At the HSE06 level, LiBaSrCuO4 [Pmmm, #47] shows a theoretical density of 5.285 g/cc, a mean distance to the closest neighbouring atom of 2.096 Å, a lattice constant a of 3.573 Å, a b-axis lattice constant of 5.567 Å, a c-axis length of 5.678 Å and a mean separation ⟨d⟩ between strontium and its 8 closest neighbors of 2.637 Å.

At the PBEsol level, FeCuN [P4/nmm, #129] (pressure: 12 GPa) (remark: without LO-TO splitting) shows a highest phonon wavenumber at q = 0 (without LO–TO splitting) of 478 cm⁻¹.

At the PET-MAD-S 1.6 (machine-learned potential) level, SrCaCd [P4/nmm, #129] shows a C44 of 11.86 GPa and a polycrystalline Poisson's ratio ν (Hill average) of 0.329.

At the mBEEF level, Mg2Y [Fd-3m, #227] shows an atomic volume of 26 Å³ per atom. In the lab, Mg2Y (P63/mmc) shows a volume of 25.65 Å³/atom (diffraction).

According to PBEsol+DMFT, TaNiGa [P-62m] has a maximum long-time d-shell magnetic moment in the paramagnetic phase of 0.057 μB, a highest instantaneous on-site magnetic moment of the d electrons of 1.052 μB and a QP mass enhancement of 1.119.

According to HSE06, Zn2SnSiAs4 [I-4, #82] has an atomic volume of 24 Å³ per atom.

At the MACE-MPA-0+D3(BJ) (machine-learned potential) level, Ge3Ga3Sb3SeS2 [P31m, #157] (-2% uniaxial strain parallel to [11-20]) shows an atomic volume of 26 Å³ per atom.

At the r²SCAN level, Ba3BeN2O [P4/mmm, #123] shows a formation energy from the elements of -1.4 eV per atom.

According to MACE-MPA-0 (machine-learned potential), TaMo2Si2C5 [P3m1, #156] (remark: without LO-TO splitting) has a highest phonon wavenumber at q = 0 (without LO–TO splitting) of 738 cm⁻¹.

According to PET-OMAD-S (machine-learned potential), ZrAu2Ga [I4/mmm, #139] (remark: without LO-TO splitting) has a highest phonon wavenumber at q = 0 (without LO–TO splitting) of 168 cm⁻¹.

At the rVV10 level, Sn3GeS2Se6 [P3m1] (-2.4% uniaxial strain along [1-100]) (remark: without LO-TO splitting) shows a highest phonon wavenumber at q = 0 (without LO–TO splitting) of 301 cm⁻¹.

According to r²SCAN, TlSrSCl [R3m, #160] has an atomic volume of 31 Å³ per atom.